{"formula": "TaLuS₄", "sg": "C2/c", "case": "uniaxial [001] strain of +1%", "xc": "HSE12+SOC", "volume [Å³/atom]": 21}
{"formula": "B₃N₂P", "sg": "I4̄m2", "case": "uniaxial [110] strain of -0.8%", "xc": "PET-MAD-S 1.6 (machine-learned potential)", "volume [Å³/atom]": 8}
{"formula": "Ag3PS2Te2", "sg": "C2", "xc": "r2SCAN", "volume [Å³/atom]": 25}
{"formula": "InScMgCa", "sg": "F4̄3m", "xc": "MS2", "volume [Å³/atom]": 25}
{"formula": "K2SnTaO6", "sg": "Fm-3m", "xc": "r2SCAN", "volume [Å³/atom]": 13}
{"formula": "ZnZr", "sg": "P4/mmm", "xc": "BEEF-vdW", "volume [Å³/atom]": 19, "measured": "ZnZr (Pm-3m): volume 18.56 Å³/atom (diffraction)"}
{"formula": "Pd₃TeS₃Se₂", "sg": "P3m1", "xc": "rVV10", "volume [Å³/atom]": 20}
{"formula": "orthorhombic WP", "case": "biaxially strained by +1.5% in the (001) plane", "xc": "r2SCAN", "volume [Å³/atom]": 15, "measured": "unstrained WP (Pnma): volume 14.39 Å³/atom (diffraction)"}
{"formula": "AuMg4", "sg": "I4/mmm", "xc": "HSE06", "remark": "doubtful: it relaxed to a cell whose proportions differ from the given one's by over 8%", "volume [Å³/atom]": 20}
{"formula": "Ru₄ZrTi₃", "sg": "Pmmm", "xc": "optPBE-vdW", "volume [Å³/atom]": 15}
{"formula": "SnSi₄Ge₂C", "sg": "Cm", "case": "biaxially strained by -4.5% in the (001) plane", "xc": "GFN1-xTB (tight binding)", "volume [Å³/atom]": 19}
{"formula": "PtCuFe₂", "sg": "P4/mmm", "xc": "PBEsol", "volume [Å³/atom]": 12}
{"formula": "V2AlC MAX phase", "sg": "P63/mmc", "case": "-2% uniaxial strain along [11-20]", "xc": "PBEsol", "volume [Å³/atom]": 12}
{"formula": "BeZn3Se4", "sg": "Pm", "case": "+2.4% biaxial strain in the (010) plane", "xc": "PBEsol", "volume [Å³/atom]": 22}
{"formula": "BaTe", "sg": "P63/mmc", "xc": "PBEsol", "volume [Å³/atom]": 41, "measured": "BaTe (Fm-3m): volume 42.62 Å³/atom (diffraction)"}
{"formula": "Cd₃MgS₂Te₂", "sg": "Amm2", "xc": "PBEsol", "volume [Å³/atom]": 29}